Simulation summary

Sn4S5Se2Te (P3m1) / HSE06+D3(BJ) / theoretical VBM–CBM gap: 0.00 eV
monoclinic ordered Sn₀.₅Si₂.₅N₄ (Pm, monoclinic), strained +4.5% in shear between [010] and [001] / DFT (PBEsol) / theoretical smallest direct gap: 3.100 eV
tetragonal Sc₃Au₂In (P4/mmm, tetragonal) / WC / theoretical VBM–CBM gap: 0.00 eV
tetragonal UFe₂Ge₂ (I4/mmm, tetragonal), +2% uniaxial deformation along [001] / PBEsol+SOC / DOS near EF (about ±0.2 eV): 1.244 states/eV per atom / maximum spin magnetic moment on a single atom: 1.241 Bohr magnetons / maximum absolute local orbital moment: 1.738 Bohr magnetons
monoclinic InAuAs₂ (C2/m, monoclinic), ε_biax = +0.8% in the (001) plane / DFT (r2SCAN) / DOS near EF (about ±0.2 eV): 0.225 states/eV per atom / ⟨vF⟩: 9.125 10⁵ m/s / energy relative to the unstrained structure: 1.035 meV atom⁻¹ / mean in-plane stress σ∥ (positive = tensile): 0.973 GPa
monoclinic ordered Rb₀.₅K₀.₅Cu₂Cl₂I (Pm, monoclinic) / DFT (PBEsol) / volume per atom: 25.5 Å^3/atom
monoclinic ordered Ti₀.₇₅Zr₀.₂₅Ru (C2/m, monoclinic) / DFT (r2SCAN) / D_calc: 8.750 g/cc / average nearest-neighbor distance ⟨dNN⟩: 2.653 Å / lattice parameter a: 8.829 Å / unit cell dimension b: 6.238 Å / cell length c: 9.849 Å / conventional unit cell angle β: 116.6 deg
Sc2Ge2Se7 (C2/m) / DFT (PBEsol) / E_f: -0.69 eV per atom
ScB12 (Fm-3m), at 4.5 GPa / WC / volume per atom: 7.5 Å^3/atom [measured: ScB12 (Fm-3m) at ambient pressure: volume 7.80 Å³/atom (diffraction)]
C29H23OP (Cc), at 2 GPa / HSE06+D3(BJ) / theoretical smallest direct gap: 4.388 eV
rhombohedral In₅Ga₂PSb₆ (R3m, rhombohedral), ε_biax = +2% in the (0001) plane / DFT (r2SCAN) / volume per atom: 32.9 Å^3/atom
tetragonal MgInAlTe₄ (I-4, tetragonal) / DFT (r2SCAN) / θD from elastic constants: 185.9 K
tetragonal BaAg₂PbSi (I4mm, tetragonal) / PET-OMat-S (machine-learned potential) / volume per atom: 25.8 Å^3/atom
tetragonal Mn₂Pt₂PdNi (P4mm, tetragonal) / PET-OMat-S (machine-learned potential) / GH: 58.22 GPa / polycrystalline Young's modulus (Hill): 154.1 GPa / elastic stiffness coefficient c11: 218.3 GPa / elastic stiffness coefficient c12: 81.55 GPa / elastic stiffness coefficient c13: 131.4 GPa / elastic stiffness coefficient c33: 183.8 GPa
orthorhombic FeCo₃Ni₄ (Immm, orthorhombic), ε_biax = -0.8% in the (100) plane / DFT (r2SCAN) / volume per atom: 10.7 Å^3/atom
monoclinic CoCu₂Al₄ (C2/m, monoclinic), ε_biax = +2% in the (001) plane / hybrid DFT (HSE06) / DOS near EF (about ±0.2 eV): 0.328 states/eV per atom
orthorhombic MgYPd (Pnma, orthorhombic) / DFT (PBEsol) / volume per atom: 21.0 Å^3/atom
pseudobrookite Sc₂TiO₅, ε_biax = +0.8% in the (001) plane / DFT (r2SCAN) / directionally averaged hole effective mass (harmonic mean): 1.438 m₀ / energy relative to the unstrained structure: 1.593 meV atom⁻¹ / mean in-plane stress σ∥ (positive = tensile): 2.820 GPa
rhombohedral MgLa₂PbO₆ (R-3, rhombohedral) / DFT (r2SCAN) / median optical excitation energy: 8.091 eV
orthorhombic LaZn₂GaAl (Imm2, orthorhombic) / DFT (r2SCAN) / lattice parameter a: 4.244 Å / unit cell dimension b: 4.260 Å / cell length c: 10.84 Å / D_calc: 6.208 g/cc / average nearest-neighbor distance ⟨dNN⟩: 2.666 Å / shortest Al nearest-neighbour distance: 2.556 Å
orthorhombic ordered La₂Ni₂GeAs₀.₅P₀.₅ (Imm2, orthorhombic), uniaxial ε_[010] = +2.4%, ε⊥ = 0 / DFT (PBEsol) / DOS near EF (about ±0.4 eV): 0.734 states/eV per atom / energy relative to the unstrained structure: 4.419 meV atom⁻¹ / uniaxial stress (+ tensile, − compressive): 3.189 GPa
orthorhombic sodium antimonate (Cmcm, orthorhombic), -2% uniaxial deformation along [010] / DFT (PBEsol) / volume per atom: 11.4 Å^3/atom [measured: unstrained NaSbO3 (R-3): volume 12.92 Å³/atom (diffraction)]
monoclinic Zr₂N₂O (C2/m, monoclinic), ε_biax = +1% in the (100) plane / DFT (PBEsol) / theoretical VBM–CBM gap: 1.67 eV
monoclinic RhCu₇ (P2/m, monoclinic) / DFT (PBEsol) / DOS near EF (about ±0.2 eV): 0.500 states/eV per atom